Calculated properties

TiAg₂Au intermetallic [I4/mmm] / HSE06 (remark: doubtful: it relaxed to a cell whose proportions differ from the given one's by over 8%) / volume: 17.7 Å3/atom
IrGa intermetallic [P6₃/mmc] / MACE-MPA-0 (machine-learned potential) / volume: 16.3 Å3/atom [observed: IrGa (Pm-3m): volume = 13.55 Å³/atom (diffraction)]
Hg₅S₂Se₂Te [Imm2] / r²SCAN / volume: 29.2 Å3/atom
MgBe₅S₂Te₄ [P3m1], [0001] axis strained uniaxially by +1.5% / r²SCAN / volume: 21.6 Å3/atom
Sc₃Ag₂Zn₃ intermetallic [P-62m] / r2SCAN+SOC / volume: 18.9 Å3/atom
Ga₃AlN₃As [P3m1] / PBEsol / volume: 13.5 Å3/atom
MgBi2O6 [C2/m] / PBEsol / volume: 13.8 Å3/atom
BiSbTe2I2 [Pm] / r2SCAN+D3(BJ) / volume: 37.6 Å3/atom
nickel tin fluoride (NiSnF₆) [R-3], at 10 GPa / HSEsol / volume: 10.8 Å3/atom [observed: NiSnF6 (R-3) at ambient pressure: volume = 13.18 Å³/atom (diffraction)]
W₂Co intermetallic [I4/mcm] / PBEsol / volume: 13.8 Å3/atom
zirconium niobium nitride (ZrNbN₂) [P4/mmm] / SevenNet-0 (machine-learned potential) / volume: 11.8 Å3/atom
NbTa₃CN₃ [P3m1] / AM05 / volume: 10.8 Å3/atom